Simulation summary

Task: estimate the r2SCAN+rVV10 result for Cs2ThB6O12 (R-3).
Answer: volume 14.3 Å³ per atom

Task: estimate the DFT-r2SCAN result for ZnTa2O6 (P-31m).
Answer: volume 11.6 Å³ per atom
As measured, ZnTa2O6 (Pbcn) has a volume of 11.32 Å³/atom (diffraction).

Q: What does DFT-PBE give for NbSeS (R3m, rhombohedral) (NSP calculation)?
A: The volume is 23.0 Å³ per atom.

Q: What does r2SCAN+rVV10 give for Ni₆InTe₂ (I4mm, tetragonal)?
A: The volume is 14.9 Å³ per atom.

Task: estimate the DFT-r2SCAN result for Cu₃Te₂ (P4/nmm, tetragonal).
Answer: volume 20.1 Å³ per atom

Task: estimate the DFT-r2SCAN result for SrLaAl4 (Immm).
Answer: volume 26.9 Å³ per atom

Q: What does r2SCAN+rVV10 give for SrCaBe₄As₄ (P4/mmm, tetragonal)?
A: The volume is 17.8 Å³ per atom.

Q: What does r2SCAN+rVV10 give for HoTe3 (Cmcm)?
A: The volume is 29.8 Å³ per atom.
Experiment gives it a volume of 29.07 Å³/atom (300 K, diffraction).

Task: estimate the HSE06+D3 result for CdIn₂Te₂O₁₀ (P4₂/mnm, tetragonal).
Answer: volume 12.2 Å³ per atom

Task: estimate the r2SCAN+rVV10 result for Li₂BaGeS₄ (I4̄2m, tetragonal).
Answer: volume 22.2 Å³ per atom

Q: What does DFT-r2SCAN give for Pt2Ge (Fm-3m)?
A: The volume is 16.5 Å³ per atom.

Q: What does DFT-PBEsol give for W2ReSi6 (Immm)?
A: The volume is 13.2 Å³ per atom.